Calculations on Fe6Ga in C2/m with PBEsol yield a mean atomic volume of 11.4 Å3/atom.

With PBEsol, we obtain for a RuCo2GeSi2(110) slab in P4mm (t_film = 4.1 Å) a surface formation energy of 1.43 J m⁻².

Calculations on Sc2Rh3Ga in P-3m1 with r2SCAN yield a formation energy per atom of -1.05 eV/atom.

With r2SCAN+rVV10, we obtain for the neutral Cr self-interstitial in AgCrTiS4 in P2/m (pure-element reservoirs, 28-atom supercell) a ΔE_f of -0.13 eV.

Measurements on Mn3Si (Fm-3m) find a volume of 11.67 Å³/atom (diffraction). Calculations on trimanganese silicide in R-3m with r2SCAN yield a mean atomic volume of 12.0 Å3/atom.

Calculations on a neutral Ag antisite on the Au site (site 7 of 7) in Au13Ag3 in Amm2 (32-atom supercell, Au-rich conditions) with HSE06 (remark: doubtful: it includes the strain energy of another functional's geometry) yield a ΔE_f of 0.07 eV.

With HSE06, we obtain for Pb5SnSe5S in Pm a ρ of 7.629 g cm⁻³, an average nearest-neighbor distance of 2.972 Å, a unit-cell edge length a of 7.499 Å, a unit cell dimension b of 4.311 Å, a c of 10.65 Å and a conventional-cell β of 90.34 deg.

With PBEsol+DMFT, we obtain for a Ta2NbAsP2(010) slab in Amm2 (t_film = 5.0 Å) a largest screened d-shell local moment in the paramagnetic phase of 0.102 Bohr magnetons, a largest equal-time local magnetic moment of any d shell of 1.686 Bohr magnetons and a mass enhancement m*/m of 1.020.

With evGW0@PBEsol, we obtain for the neutral Ge self-interstitial in PbGe2Br6 in R-3m (calculated in a cell of 36 atoms) a calculated gap between the highest occupied and lowest unoccupied levels of 1.572 eV.

When WO3 (phase not stated) is measured, the band gap is 2.8 eV (indirect, approximate). With HSE06, we obtain for WO3 in P4/nmm a calculated largest spacing between adjacent energy levels near the Fermi level of 1.687 eV and a calculated gap between the highest occupied and lowest unoccupied levels of 1.687 eV.

Calculations on the (100) surface of CaRhSiN in P4/nmm (5.8 Å film) with r2SCAN+D3(BJ) yield a mean density of states in a window of roughly ±0.2 eV centred on E_F of 0.304 states/eV per atom.

With optB88-vdW, we obtain for a neutral Nb vacancy (site 3 of 5) in Nb12Al3Sn in Pmmm (32-atom cell) a mean density of states in a window of roughly ±0.4 eV centred on E_F of 1.148 states/eV per atom.

Calculations on Hf4GePN2 in P-6m2 with PET-MAD-S 1.6 (machine-learned potential) (remark: without LO-TO splitting) yield a highest phonon wavenumber at q = 0 (without LO–TO splitting) of 494 cm⁻¹.

With HISS+SOC, we obtain for Tl4InBr5 in I4/m a calculated electronic band gap of 2.56 eV.

Calculations on a neutral Pt-site vacancy in TiTa5Pt2 in P-4m2 (pure-element reservoirs, 32-atom supercell) with HSE06 (remark: doubtful: it includes the strain energy of another functional's geometry) yield a ΔE_f of 6.15 eV.

Calculations on a neutral Se-on-Te antisite (site 5 of 6) in BiSb5Se3Te6 in P3m1 (45-atom cell) with r2SCAN+D3(BJ) yield an average outward displacement of the defect's nearest neighbors of -0.071 Å and a displacement d_max of the most displaced host atom of 0.074 Å.

Calculations on BaRu2O6 in Pbam with MACE-MPA-0 (machine-learned potential) yield a mean atomic volume of 13.5 Å3/atom.

Calculations on a TaPd2Cu(100) slab in I4/mmm (t_film = 7.7 Å) with mBEEF yield an electron work function of 4.83 eV.

With SevenNet-0 (machine-learned potential), we obtain for Li substituting for Si (site 1 of 2) in SiO2 in C2/m (1 in 12) a substitution energy of 9.31 eV.

With r2SCAN, we obtain for a neutral Na-on-Te antisite in NaZr2AsTe2 in R-3m (24-atom cell) a mean density of states in a window of roughly ±0.4 eV centred on E_F of 0.275 states/eV per atom.

Calculations on a neutral Sn-site vacancy (site 1 of 2) in ordered Sn0.75Ge0.25O2 in C222 (calculated in a cell of 36 atoms) with TPSS yield a calculated largest spacing between adjacent energy levels near the Fermi level of 1.242 eV and a calculated gap between the highest occupied and lowest unoccupied levels of 0.000 eV.

With r2SCAN, we obtain for Mo substituting for Zr (site 1 of 4) in HfZr4TiN6 in P3m1 (1 in 16) a mean density of states in a window of roughly ±0.4 eV centred on E_F of 0.343 states/eV per atom.

Calculations on a neutral Pt vacancy (9-fold site) in Pt3Sn2 in Cmcm (30-atom cell, Pt-rich) with r2SCAN yield a ΔE_f of 0.94 eV.

When CeO2 (Fm-3m) is measured, the mean surface energy is 0.86 J/m² (surface enthalpy, hydrated surface, averaged over facets, calorimetry on nanoparticles). With HSE06, we obtain for the (111) facet of ceria (cerium dioxide) in Fm-3m (t_film = 6.2 Å) a surface formation energy of 0.78 J m⁻².

Calculations on a Bi-for-Te substitution (site 2 of 2) in ordered GaTe0.25Se0.625S0.125 in P1 (1 in every 4 substituted) with r2SCAN+D3(BJ)-ATM (remark: doubtful: the moment doesn't fit the electron count, so bands are partly filled on this k-mesh) yield a M_tot per cell of 0.556 Bohr magnetons and a maximum local spin moment of 0.142 Bohr magnetons.

With optPBE-vdW, we obtain for a Ta5Ru6Pt(001) slab in Immm (t_film = 19.0 Å) a mean density of states in a window of roughly ±0.2 eV centred on E_F of 0.633 states/eV per atom.

Calculations on In substituting for Zn in Ni4Cu3Zn in I4/mmm (1 in 4) with r2SCAN+SOC yield a substitution energy of 0.10 eV.

With PET-OMat-S (machine-learned potential), we obtain for an Al-for-Ge substitution (site 1 of 2) in ordered Zr0.5Ti0.5GeO4 in P2 (1 in every 4 substituted) a substitution energy of -1.89 eV.

Calculations on a Si-for-Al substitution (site 2 of 2) in InAlO3 in R3 (1 in every 8 substituted) with LDA (remark: doubtful: it includes the strain energy of another functional's geometry) yield a substitution energy of 1.92 eV.

Calculations on a calcium zirconium oxide(10-11) slab in R-3 (t_film = 9.2 Å) with LAK yield an ionisation energy of 5.47 eV.

With r2SCAN+rVV10, we obtain for a neutral Cr antisite on the Ti site in Cu2Ti3CrS8 in R-3m (calculated in a cell of 28 atoms) (remark: not the ground state; doubtful) a spin polarization ratio near the Fermi energy of -12.44 % and a M_tot per cell of 8.421 Bohr magnetons.

With r2SCAN+D4, we obtain for a Sr2CdO3(10-10) slab in P-3m1 (t_film = 12.3 Å) an ionisation energy of 3.97 eV.